A neutral Zr vacancy (15-fold site) in Zr3PtN [Cmcm] (30-atom cell) was studied in r2SCAN, where its largest shift of a host atom equals 0.185 Å.
Within PBEsol, RuZn3 [I4/mmm] is found to have a lattice constant a of 3.720 Å, a lattice constant c of 15.33 Å, a density of 9.301 g/cm³, a mean distance to the nearest neighbour of 2.608 Å and a mean distance from Ru to its 12 nearest neighbours of 2.660 Å. Experiment gives it a = 3.768, c = 15.548 Å (293 K, diffraction).
Within HSE06, silica [C2] is found to have a calculated widest gap near the Fermi level of 7.548 eV and a calculated gap between filled and empty levels of 7.548 eV. Measurements on SiO2 (phase not stated) find a band gap of 9.0 eV (300 K).
The (001) surface plane of Ta2Cr [I4/mmm] (film 9.7 angstroms in thickness) was studied in HISS, where its density of states within about 0.2 eV of the Fermi level equals 0.337 states/eV per atom.
Within HSE06, Sc2AsS [R-3m] is found to have a density of states within about 0.2 eV of the Fermi level of 0.303 states/eV per atom and a mean Fermi velocity of 7.536 10⁵ m/s.
Within PBEsol, the (110) surface of Sr3YZn4 [P4/mmm] (7.9 Å film) (remark: doubtful) is found to have a density of states within about 0.2 eV of the Fermi level of 1.022 states/eV per atom.
Ta3AlB8 [P6/mmm] was studied in HSE06 (remark: doubtful: the average over energy may be far from the value at the Fermi level itself, and can even change the other way), where its density of states within about 0.4 eV of the Fermi level equals 0.203 states/eV per atom.
Mg2Y [I41/amd] was studied in r²SCAN+SOC, where its density of states within about 0.4 eV of the Fermi level equals 0.841 states/eV per atom.
A (100) film of Au3SbBi2 (about 14 Å thick ({11-20} on the underlying hexagonal axes), with As for the outermost Bi) was studied in HISS (remark: doubtful: this k-mesh is coarse for a metal), where its work function equals 5.1 eV.
The (100) surface of Au2Ag12In5 [C2/m] (13.1 Å film) was studied in HSE06, where its calculated band gap equals 0.0 eV.
NbW2S3Te3 [Cm] was studied in r²SCAN+D3(BJ), where its mean distance from Te to its 3 nearest neighbours equals 2.751 Å.
The (001) surface plane of CoCu8 [I4/mmm] (film 7.1 angstroms in thickness) was studied in MEAM (force field), where its surface energy equals 1.4 J/m2.
V2TaNb2C5 [C2/m] was studied in rev-vdW-DF2, where its density of states within about 0.2 eV of the Fermi level equals 0.359 states/eV per atom.
L12 Pt3Pb [Pm-3m] was studied in r2SCAN, where its lattice constant a equals 4.098 Å, its density equals 19.12 g/cm³, its mean distance to the nearest neighbour equals 2.898 Å and its mean distance from Pb to its 12 nearest neighbours equals 2.898 Å. As measured, it has a = 4.05 Å (AuCu3 I type (L1_2)).
Fe2Ni5 [R-3m] was studied in MACE-MPA-0 (machine-learned potential), where its volume equals 11 Å³/atom.
A neutral Ni interstitial in Ti6NiBi2 [P31m] (27-atom cell, from the pure elements) was studied in PBEsol, where its formation energy equals 0.1 eV.
Within PBEsol, a neutral Ar interstitial defect in Ba4Cu3O6Se [Im-3m] (28-atom supercell, elemental reference states) is found to have a formation energy of 3.9 eV.
Within vdW-DF2, the (11-20) surface plane of BeCd2ZnS4 [R3m] (film 3.8 angstroms in thickness) (remark: doubtful: it includes the strain energy of another functional's geometry) is found to have a surface energy of 0.2 J/m2.
Within PBEsol, a (110)-oriented slab of CoTi2Se4 (thickness of about 10 Å, with substitution of the outermost Se by S) is found to have a magnetic moment of 0.1 μB/atom.
The (10-10) surface of La3Pt2CuIn3 [P-62m] (13.3 Å film) was studied in PBEsol, where its work function equals 2.9 eV.
A (110)-oriented slab of RuPtP (thickness of about 8 Å, with substitution of the outermost Pt by Au) was studied in HSE06, where its density of states within about 0.2 eV of the Fermi level equals 0.393 states/eV per atom.
The (100) surface plane of La2Fe2O3S2 [I4/mmm] (film 3.9 angstroms in thickness) was studied in r2SCAN, where its surface energy equals 0.8 J/m2.
A (100)-oriented slab of Sc4GeS3 (thickness of about 8 Å, with substitution of the outermost Sc by Ce) was studied in PBEsol, where its density of states within about 0.2 eV of the Fermi level equals 2.007 states/eV per atom and its spin polarisation near the Fermi level equals 28.68 %.
Within DD-r²SCANH, a neutral In-on-Al antisite defect in In2Ga3AlAs6 [Pmm2] (cell size N_atoms = 48) is found to have a calculated widest gap near the Fermi level of 1.086 eV and a calculated gap between filled and empty levels of 1.086 eV.